{"formula": "ZnSnN2 (zinc tin nitride)", "sg": "P3m1, trigonal", "xc": "MACE-MPA-0 (machine-learned potential)", "formation energy [eV/atom]": 0.1}
{"formula": "ordered Hf0.25Zr0.25Ti0.5Se2", "sg": "Pmm2, orthorhombic", "xc": "PBE+D3(BJ)", "lattice constant a [Å]": 3.612, "lattice constant b [Å]": 5.251, "lattice constant c [Å]": 15.16, "density [g/cm³]": 5.758, "mean distance to the nearest neighbour [Å]": 2.537, "shortest distance from Zr to its first shell of neighbours [Å]": 2.545}
{"formula": "PdRb2C2", "sg": "P-3m1, trigonal", "observed": "volume 26.30 Å³/atom (diffraction)", "xc": "PBEsol", "volume [Å³/atom]": 26}
{"formula": "NbTi3O8", "sg": "P2/m", "case": "+2% biaxial strain in the (010) plane", "xc": "rSCAN", "remark": "doubtful", "density of states within about 0.4 eV of the Fermi level [states/eV per atom]": 0.289}
{"formula": "ordered Sc0.4Ga0.2Al0.4N", "sg": "C2/m, monoclinic", "xc": "rev-vdW-DF2", "hole mass (harmonic mean over directions) [m_e]": 0.477}
{"formula": "CrNi4GeO8", "sg": "F-43m, cubic", "xc": "PBE+U", "volume [Å³/atom]": 10}
{"formula": "MnCu2Br6", "case": "two-dimensional (2D) nanosheet, on the lattice of Cu2ReBr6", "xc": "PBE", "mean distance to the nearest neighbour [Å]": 2.375, "height between the outermost atoms [Å]": 2.975, "mean distance from the Mn site to its 6 nearest neighbours [Å]": 2.517}
{"formula": "GaAlP2", "sg": "R3m", "case": "+1.5% biaxial strain in the (0001) plane", "xc": "GFN1-xTB (tight binding)", "volume [Å³/atom]": 22}
{"formula": "tsumgallite (HGaO2)", "case": "+0.75% uniaxial strain along [010]", "observed": "unstrained HGaO2 (Pnma): volume 8.19 Å³/atom (diffraction)", "xc": "PBEsol", "volume [Å³/atom]": 8}
{"formula": "InCu2Ir", "sg": "R3m, rhombohedral", "case": "at 2.5 GPa", "xc": "LDA", "volume [Å³/atom]": 14}
{"formula": "Ni3PtGe4", "sg": "Pmc21, orthorhombic", "xc": "PBE", "calculated band gap [eV]": 0.0}
{"formula": "rock-salt indium nitride", "xc": "WC", "remark": "doubtful", "density of states within about 0.2 eV of the Fermi level [states/eV per atom]": 0.012}
{"formula": "LaVO3 (lanthanum vanadite)", "sg": "Pm-3m, cubic", "case": "at 2 GPa", "observed": "LaVO3 (phase not stated) at ambient pressure: ordered moment 1.3 μB (for V, C-type antiferromagnetic phase, approximate)", "xc": "HSE06", "largest spin moment on one atom [μB]": 1.803}
{"formula": "L10 NiZn", "sg": "P4/mmm", "case": "-0.5% uniaxial strain along [110]", "xc": "WC", "density of states within about 0.2 eV of the Fermi level [states/eV per atom]": 0.301, "energy relative to the unstrained cell [meV/atom]": 0.141, "uniaxial stress, positive in tension [GPa]": -0.641}
{"formula": "Rh2CaO4", "sg": "Fd-3m, cubic", "case": "+4.5% uniaxial strain along [111], other dimensions held", "xc": "SevenNet-l3i5 (machine-learned potential)", "energy relative to the unstrained cell [meV/atom]": 18.26, "uniaxial stress, positive in tension [GPa]": 9.793}
{"formula": "Ta2Mo2SSe7", "sg": "P3m1", "xc": "PBE", "remark": "doubtful: it includes the strain energy of another functional's geometry", "formation energy [eV/atom]": -0.8}
{"formula": "gamma-triphosphorus pentanitride", "sg": "Imm2, orthorhombic", "observed": "volume 9.25 Å³/atom (diffraction)", "xc": "optB88-vdW", "volume [Å³/atom]": 9}
{"formula": "beta-tin monosulfide", "sg": "Cmcm, orthorhombic", "case": "-2.4% uniaxial strain along [001]", "xc": "LDA", "energy relative to the unstrained cell [meV/atom]": 2.997, "uniaxial stress, positive in tension [GPa]": -1.773}
{"formula": "ordered Ge0.75Si0.25", "sg": "P3m1, trigonal", "case": "-1.2% biaxial strain in the (0001) plane", "xc": "Tersoff (force field)", "remark": "without LO-TO splitting", "highest zone-center phonon [cm-1]": 444}
{"formula": "ZrBaO2", "sg": "R3m, rhombohedral", "xc": "PBE", "volume [Å³/atom]": 21}
{"formula": "VWNb2O8", "sg": "C2/m, monoclinic", "case": "+1.6% biaxial strain in the (100) plane", "xc": "MACE-MPA-0 (machine-learned potential)", "remark": "not the ground state; doubtful: it relaxed to a cell whose proportions differ from the given one's by over 8%", "energy relative to the unstrained cell [meV/atom]": 3.484, "mean in-plane stress, positive in tension [GPa]": 2.905}
{"formula": "Ta2NbHf2C5", "sg": "Imm2, orthorhombic", "xc": "LAK", "formation energy [eV/atom]": -0.8}
{"formula": "BiPt4Li2AsO8", "sg": "P4mm, tetragonal", "xc": "r2SCAN", "hole mass (harmonic mean over directions) [m_e]": 0.590}
{"formula": "rutile (titanium dioxide)", "case": "-3% biaxial strain in the (001) plane", "observed": "unstrained TiO2 (rutile, P42/mnm): highest zone-centre phonon 826 cm⁻¹ (Raman)", "xc": "PBEsol", "remark": "without LO-TO splitting", "highest zone-center phonon [cm-1]": 853}